Task: estimate the hybrid DFT (HSE06) result for rhombohedral KAsTe (R-3m, no. 166).
Answer: calculated energy band gap 1.54 eV

Q: What does DFT (r2SCAN) give for trigonal Bi4NiPd8Te6 (bismuth nickel palladium telluride) (P3m1, no. 156)?
A: The average volume per atom is 22.4 Å³/atom.

Q: What does hybrid DFT (HSE06) give for ReN2H (Pmn21)?
A: The calculated min. direct gap is 2.36 eV.

Task: estimate the DFT (LDA) result for tetragonal TiAl2Ge (titanium aluminum germanide) (I4/mmm, no. 139).
Answer: G 79 GPa and elastic modulus (E) 195 GPa

Q: What does DFT (r2SCAN) give for the (110) surface of Mg4TiPd5 (Cmmm)?
A: The surface energy is 1.40 J m-2.

Task: estimate the r2SCAN+U result for monoclinic Ca2NiV2O9 (calcium nickel vanadium oxide) (P21/m, no. 11).
Answer: ρ_calc 3.69 g/cc

Q: What does hybrid DFT (HSE06) give for trigonal ZnBe2S3 (zinc beryllium sulfide) (P31, no. 144)?
A: The calculated min. direct gap is 4.91 eV.

Q: What does r2SCAN+rVV10 give for CsSi (C2/c)?
A: The average volume per atom is 38.3 Å³/atom.
In the lab, CsSi (P-43n) shows a volume of 38.53 Å³/atom (293 K, diffraction).